Simulation summary

[LDA] C15 V2Zr (No. 227), under biaxial strain of +2.4% in the (001) plane, other dimensions fixed: near-Fermi-level density of states (DOS, window half-width ≈ 0.2 eV) = 1.912 states/eV per atom, strain-induced change in total energy = 17.86 meV atom⁻¹, mean biaxial stress (tension positive) = 7.226 GPa
[LAK] CoNiS2 (No. 164): near-Fermi-level density of states (DOS, window half-width ≈ 0.2 eV) = 0.657 states/eV per atom, mean Fermi velocity ⟨vF⟩ = 3.295 10⁵ m/s
[MACE-MPA-0 (machine-learned potential)] rock-salt hafnium nitride, (001) plane strained biaxially by +3%: strain-induced change in total energy = 32.10 meV atom⁻¹, mean biaxial stress (tension positive) = 13.71 GPa
[PBEsol] SnSi2O6 (No. 5), ε_[100] = +3%, uniaxial: longest center-to-vertex distance in the O coordination polyhedron = 1.637 Å, average lateral strain = -0.788 %
[PBEsol] BaGa2Al2 (C2/m) (remark: doubtful): near-Fermi-level density of states (DOS, window half-width ≈ 0.2 eV) = 0.280 states/eV per atom
[PBE+D3(BJ)] AlBNP (No. 187), (0001) plane strained biaxially by -0.8% (remark: doubtful): direction-averaged optical dielectric constant = 11.35
[PET-MAD-S 1.6 (machine-learned potential)] MgO (Pm-3n): compression modulus = 99 GPa [lab value: MgO (Fm-3m): bulk modulus 163.1 GPa (experimental value quoted from Sinogeikin and Bass)]
[PBEsol] GeSiO4 (C2): cell volume per atom = 16.6 Å³/atom
[PET-OMat-S (machine-learned potential)] CoTiCa2O6 (No. 123): cell volume per atom = 11.1 Å³/atom
[MS2] Ga2VTaBe2 (No. 187): near-Fermi-level density of states (DOS, window half-width ≈ 0.2 eV) = 0.559 states/eV per atom
[PBE] Co6FeMn (No. 123): volumetric mass density = 8.684 g/cm^3, avg. NN distance rNN = 2.498 Å, length of lattice vector a = 5.010 Å, c = 3.538 Å, average distance from the Co site to its 12 nearest neighbors = 2.504 Å
[HSE06@PBE] Al2YLaO6 (No. 155), under biaxial strain of +2.4% in the (0001) plane, other dimensions fixed: calculated min. direct gap = 6.812 eV
[PBE] GeBiSbTe4 (No. 3), (001) plane strained biaxially by +2.4%: cell volume per atom = 34.8 Å³/atom
[PET-OMat-S (machine-learned potential)] AgSbS2 (silver antimony sulfide) (No. 47), (001) plane strained biaxially by +2.4%: cell volume per atom = 26.0 Å³/atom [lab value: unstrained AgSbS2 (C2/c): volume 23.17 Å³/atom (diffraction)]
[PBEsol] monoclinic HfO2 (P21/c), -1.5% biaxial strain in the (001) plane: CBM effective mass = 1.21 m_e
[PBE] Ag6O2ClI (P4/mmm): volumetric mass density = 7.228 g/cm^3, avg. NN distance rNN = 2.459 Å, length of lattice vector a = 4.614 Å, c = 9.080 Å, average distance from the Ag site to its 2 nearest neighbors = 2.299 Å
[SevenNet-l3i5 (machine-learned potential)] Mg2CdZnO4 (P4mm): C44 = 58.38 GPa, Poisson's ratio (Hill) = 0.339, longitudinal sound velocity vl (polycrystalline) = 5.923 km s⁻¹, S-wave velocity of the polycrystalline material = 2.926 km s⁻¹, θD^el = 439.1 K
[WC] CuMoTi (No. 216), at the lattice parameters of TiMoAl: near-Fermi-level density of states (DOS, window half-width ≈ 0.2 eV) = 1.119 states/eV per atom, mean Fermi velocity ⟨vF⟩ = 1.765 10⁵ m/s, spin polarization ratio near the Fermi energy = -31.61 %, maximum local spin moment = 1.165 μ_B
[PBE] K2NiF6 (potassium hexafluoronickelate(IV)) (No. 225) (remark: doubtful): hole effective mass mh* harmonically averaged over directions = 8.143 m_e
[revPBE] TiZnCSe (No. 160), at the lattice parameters of ZnTiCS: calculated electronic band gap = 0.30 eV
[LDA] HfS2, sheet (remark: without LO-TO splitting): highest Γ-point phonon frequency = 330 cm^-1
[SevenNet-0 (machine-learned potential)] MoIrO5 (No. 38), (001) plane strained biaxially by +1.6%: cell volume per atom = 14.0 Å³/atom
[PBE+D3(BJ)] InGa2As2Sb (P3m1), -1.2% uniaxial strain along [1-100]: strain-induced change in total energy = 0.924 meV atom⁻¹, uniaxial stress (+ tensile, − compressive) = -0.910 GPa
[CHGNet 0.3.0 (machine-learned potential)] VTiO4 (No. 119): cell volume per atom = 11.6 Å³/atom
[MACE-MPA-0 (machine-learned potential)] FeCo7 (Cmm2) (remark: without LO-TO splitting): highest Γ-point phonon frequency = 233 cm^-1
[r2SCAN] In2O3 (R-3), +3.6% shear strain between [0001] and [11-20]: strain-induced change in total energy = 2.774 meV atom⁻¹, shear component of the stress tensor = 1.827 GPa
[PET-MAD-S 1.6 (machine-learned potential)] MgLiF3 (Pm-3m): formation enthalpy = -3.36 eV atom⁻¹
[PBEsol] ordered Mg0.4Zn0.6O (No. 160), at 3 gigapascals: length of lattice vector a = 3.210 Å, c = 39.02 Å, volumetric mass density = 4.646 g/cm^3, avg. NN distance rNN = 1.956 Å, minimum first-shell coordination distance d_min of Zn = 1.958 Å, longest center-to-vertex distance in the Zn coordination polyhedron = 1.972 Å
[PBE] Fe4NaAs12 (No. 204): length of lattice vector a = 8.358 Å
[r2SCAN] VTiN2 (No. 25), (010) plane strained biaxially by +2%: longest center-to-vertex distance in the V coordination polyhedron = 2.118 Å, strain along the (010) plane normal = -1.013 %
[MACE-MPA-0 (machine-learned potential)] Ni2Co5Fe7 (No. 10), ε_[001] = +1%, uniaxial: cell volume per atom = 11.7 Å³/atom
[SevenNet-0 (machine-learned potential)] NbZrSr2O6 (No. 123), at 2 gigapascals: cell volume per atom = 14.1 Å³/atom